Calculated properties

Ge2H4O2SSe (Pc), 1 GPa by optB88-vdW => hole effective mass (harmonic mean over directions) 1.079 m₀
Mn2AlPt (P4/mmm) by LAK (remark: not the ground state) => formation energy -0.61 eV/atom
C14H10Br4FeS9 (P-1), at 2 GPa by rVV10 => a-axis length 7.321 Å, unit-cell parameter b 8.512 Å, lattice parameter c 19.00 Å, density ρ 2.584 g/cc, mean nearest-neighbour (NN) spacing 1.478 Å, shortest center-to-vertex distance in the Fe coordination polyhedron 2.338 Å
Ba3Hf2S7 (I4/mmm), sheared by +3.6% between the [110] and [001] axes by HSE06 hybrid DFT => mean nearest-neighbour (NN) spacing 2.670 Å, shortest center-to-vertex distance in the Ba coordination polyhedron 3.111 Å, longest Ba bond length in the first coordination shell 3.551 Å
antiperovskite tetracobalt nitride by DFT (PBEsol) => cell volume per atom 10.0 A^3/atom
MnCo2Pd (P3m1) by DFT (PBEsol) => magnetization M 1.78 μB per atom
CuInSi2O6 (R3), -0.5% biaxial strain in the (0001) plane by r2SCAN meta-GGA => average electron effective mass 0.37 m₀
half-Heusler ScAuSn (F-43m) by revTPSS (remark: doubtful: it includes the strain energy of another functional's geometry) => relative energy E_rel (reference: P-62m structure) -99.31 meV/atom
Pb3ZnSeTe3 (P3m1) by MS2 => hole effective mass (harmonic mean over directions) 0.474 m₀
Sc3BiO (Pm-3m), using the Sc3InO cell parameters by r2SCAN meta-GGA => DOS within ~0.2 eV of E_F 1.079 states/eV per atom, C11 104.0 GPa, C12 120.1 GPa, C44 19.21 GPa
ordered ZrAl1.5Ga0.5 (Fmmm) by MACE-MPA-0 (machine-learned potential) => lowest zone-center optical phonon frequency (negative if imaginary) -91.28 cm^-1
MnFe6Ge6 (P6/mmm) by DFT (PBEsol) => cell volume per atom 12.8 A^3/atom
MgAg2ZrSe4 (I-4) by HSE06 hybrid DFT => C13 41.45 GPa, C33 55.77 GPa, C44 13.51 GPa, Poisson's ratio (Hill) 0.393, speed of sound (longitudinal, polycrystalline) 3.514 km s⁻¹, transverse elastic wave velocity in the polycrystal 1.477 km s⁻¹
LiLuTe2 (R-3m) by r2SCAN meta-GGA => cell volume per atom 27.9 A^3/atom
tetragonal strontium titanate, biaxially strained by -2% in the (001) plane by DFT (PBEsol) => cell volume per atom 11.5 A^3/atom; vs lab value: unstrained SrTiO3 (I4/mcm): volume 11.84 Å³/atom (diffraction)
CrSn2O6 (P4_2/mnm), uniaxially strained by -1.6% along [110] by r2SCAN meta-GGA => energy at which optical absorption first reaches 10 per micrometre 1.547 eV, reflectivity R(λ = 589 nm) 13.86 %, refractive index n (λ = 589 nm) 2.020, k (589 nm) 0.509, refractive index n (λ = 193 nm) 1.962, k (193 nm) 1.113